Computed values

formula & symmetry & system & experimental value & theory & remark & result \\
\hline
YTlO3 & R32 & - & - & DFT-PBEsol & - & volume 14.5 Å³ per atom \\
InBN2 & P3m1 & - & - & DFT-PBEsol & - & calculated band gap 0.80 eV \\
Ir2Hg2O7 & Fd-3m & - & - & MACE-MPA-0 (machine-learned potential) & - & volume 12.7 Å³ per atom \\
Mo$_{3}$N$_{2}$ & R3m & - & - & PET-OMat-S (machine-learned potential) & - & bulk modulus 297 GPa \\
SrVS$_{3}$ & P6$_{3}$/mmc & - & - & DFT (LDA) & doubtful: it includes the strain energy of another functional's geometry & energy of formation -1.57 eV per atom \\
ordered Hg$_{0.375}$Zn$_{0.625}$Se & Pm & under biaxial strain of +1% in the (001) plane & - & DFT-PBE & - & energy relative to the unstrained cell 1.409 meV/atom; mean in-plane stress, positive in tension 0.889 GPa \\
FeCd13 & C2/m & - & - & PET-OMat-S (machine-learned potential) & - & bulk modulus 47 GPa \\
In2SeS & P-6m2 & +2% biaxial strain in the (0001) plane & - & PET-MAD-S 1.6+D3(BJ) (machine-learned potential) & without LO-TO splitting & top optical phonon 269 cm⁻¹ \\
cassiterite (SnO$_{2}$) & - & - & volume 11.92 Å³/atom (diffraction) & DFT-PBE & - & volume 12.8 Å³ per atom \\
InBi & P4/nmm & - & - & DFT-PBE & - & density of states within about 0.2 eV of the Fermi level 0.266 states/eV per atom \\
Nb4Co7Cu & P2/m & - & - & DFT-PBEsol & - & volume 12.4 Å³ per atom \\
TaTi2SnSe8 & P2/m & at 4 GPa & - & DFT-PBE & doubtful & density of states within about 0.4 eV of the Fermi level 0.351 states/eV per atom \\
GeScSbSe2Te2 & I-4m2 & - & - & DFT-PBEsol & doubtful & density of states within about 0.2 eV of the Fermi level 0.152 states/eV per atom \\
Nb2W3C2N3 & P-6m2 & +2% biaxial strain in the (0001) plane & - & SCAN & - & density of states within about 0.2 eV of the Fermi level 0.239 states/eV per atom \\
NbP & I4$_{1}$md & under biaxial strain of +1% in the (001) plane & - & MACE-MPA-0 (machine-learned potential) & - & volume 15.7 Å³ per atom \\
LiBeP & P4/nmm & +1.5% biaxial strain in the (001) plane & - & DFT-r2SCAN & - & calculated smallest direct gap 1.980 eV \\
Ir$_{11}$Ni & P$\bar{6}$m2 & - & - & r2SCAN+SOC & - & density of states within about 0.4 eV of the Fermi level 1.239 states/eV per atom \\
Mg$_{2}$ZnCl$_{6}$ & C2/m & under biaxial strain of +1% in the (100) plane & - & PBE+D3(BJ) & without LO-TO splitting & top optical phonon 325 cm⁻¹ \\
Pb$_{2}$CoHgO$_{4}$ & P4/mmm & - & - & DFT-r2SCAN & - & net moment 0.25 μB per atom \\
B2 CoGa & Pm$\bar{3}$m & - & formation enthalpy -71 kJ/mol (B2) & DFT-PBEsol & - & energy of formation -0.32 eV per atom \\
LaSi$_{2}$TaO$_{8}$ & I$\bar{4}$m2 & under 7.5 GPa pressure & - & DFT-PBE & - & volume 11.6 Å³ per atom \\
ordered SnS$_{1.5}$Se$_{0.5}$ & Cm & - & - & HSE06@PBE & - & calculated band gap 1.28 eV \\
SrYCoO4 & Cmmm & Amm2 order with 67% unlike pairs & - & DFT-PBEsol & - & net moment 0.03 μB per atom \\
SnSi$_{2}$ & I$\bar{4}$m2 & - & - & DFT-HSE06 & - & calculated smallest direct gap 0.929 eV \\